PbGe7 [Pmm2] by r²SCAN (remark: without LO-TO splitting) -> highest zone-center phonon 281 cm-1
Ba2SrH3O3Br3 [R3] by HSE06 -> calculated smallest direct gap 5.518 eV
Ba2Rh2Zn [Immm] by PBEsol -> volume 23.4 Å³/atom
W4NiGaC2 [P-6m2], keeping the V4NiGaC2 lattice by PBEsol -> density of states within about 0.2 eV of the Fermi level 0.733 states/eV per atom
ScAl3C3 [P6_3/mmc] by r²SCAN -> formation energy -0.56 eV/atom
K2CaSnGeS4 [Cm] by LDA (remark: doubtful: it includes the strain energy of another functional's geometry) -> formation energy -1.18 eV/atom
Sc4Ag4Al3Ga [Imm2] by PBEsol -> volume 18.2 Å³/atom
rhombohedral BaTiO3 [R3m], at 8 GPa by PET-OMAD-S (machine-learned potential) -> volume 12.0 Å³/atom [measured: BaTiO3 (R3m) at ambient pressure: volume = 12.84 Å³/atom (diffraction)]
cubic Laves phase NdIr2 by PBEsol -> density of states within about 0.4 eV of the Fermi level 2.402 states/eV per atom, spin polarisation near the Fermi level 75.75 %, largest spin moment on one atom 2.957 μB
NaLaTiO4 [P4/nmm] by r²SCAN -> static dielectric constant 25.3
NbW [Cmmm], under 5 GPa by PBEsol -> resistivity at 300 K 4.1 μΩ cm
LaY2In [P4/mmm] by PET-MAD-S 1.6 (machine-learned potential) -> bulk modulus 41 GPa